First-principles data

According to r²SCAN+SOC, hexagonal Sr2PtCu (P63/mmc) (biaxial ε∥ = -1.5%, (0001) plane) has a volume of 31 A^3/atom.
At the r²SCAN+D3(BJ) level, triclinic C7H7IN2Te (P-1) (at 2 GPa) shows a volume of 12 A^3/atom.
According to SevenNet-l3i5 (machine-learned potential), orthorhombic Mn3B4 (Immm) (at 16 GPa) has a volume of 7 A^3/atom. Measurements on Mn3B4 (Immm) at ambient pressure find a volume of 8.24 Å³/atom (diffraction).
At the HISS+SOC level, cubic MgZr3N4 (Pm-3m) shows a volume of 11 A^3/atom.